Calculated properties

Within HSE06 hybrid DFT, ordered Mg0.5Hg0.5Te [Pmn2_1] (-1.5% uniaxial strain along [010]) is found to have an electron band mass of 0.11 m0. SrTeSe2 [P4mm] was studied in DFT (PBEsol), where its mass per unit volume equals 5.471 g/cm³, its average nearest-neighbor distance ⟨d_NN⟩ equals 2.886 Å, its a equals 5.292 Å, its length of lattice vector c equals 4.045 Å and its avg. NN distance at the Sr site (8 neighbors) equals 3.330 Å. Within r2SCAN meta-GGA, Ni6IrCo [P4/mmm] is found to have a mass per unit volume of 11.16 g/cm³, an average nearest-neighbor distance ⟨d_NN⟩ of 2.491 Å, an a of 5.063 Å, a length of lattice vector c of 3.500 Å and an avg. NN distance at the Ni site (12 neighbors) of 2.513 Å. Within LDA (VWN), Ta7Cu6 [R-3m] is found to have a calculated bandgap of 0.00 eV. BeCu2GeS4 [Ama2] was studied in HSE06 hybrid DFT, where its formation energy equals -0.59 eV per atom. Within HSE06 hybrid DFT, In5Te6 [C2/m] is found to have a volume per atom of 30.9 Å3/atom. NaBaTiBiO6 [F-43m] was studied in BLYP, where its electron band mass equals 0.35 m0. Measurements on CrSiTe3 (R-3) find a saturation moment per atom of 0.6 μB (layered van der Waals honeycomb, single crystal, 2 K, isothermal magnetization). Within r2SCAN+rVV10, CrSiTe3 [R-3] is found to have a magnetic moment per atom of 0.60 μB per atom. Within WC, CrCoAl [I4mm] is found to have a near-Fermi-level density of states (DOS, window half-width ≈ 0.2 eV) of 0.985 states/eV per atom and an average electron speed at the Fermi level of 1.591 10⁵ m/s. Within PET-MAD-S 1.6 (machine-learned potential), Al2F3 [C2/m] is found to have a lowest q = 0 optical phonon frequency ν_opt (minus sign if imaginary) of 92.81 cm^-1. Within DFT (PBEsol), Sc2S2Te [Immm] (+3% biaxial strain in the (001) plane) is found to have a calculated min. direct gap of 1.171 eV. MgIr2Ge2 [Pmmn] was studied in DFT (PBEsol), where its near-Fermi-level density of states (DOS, window half-width ≈ 0.2 eV) equals 0.323 states/eV per atom, its G_Hill equals 56.46 GPa, its E_Hill equals 150.8 GPa, its Voigt-Reuss-Hill Poisson ratio ν_VRH equals 0.336, its isotropic aggregate V_P equals 4.481 km s⁻¹ and its aggregate shear-wave velocity V_S equals 2.229 km s⁻¹.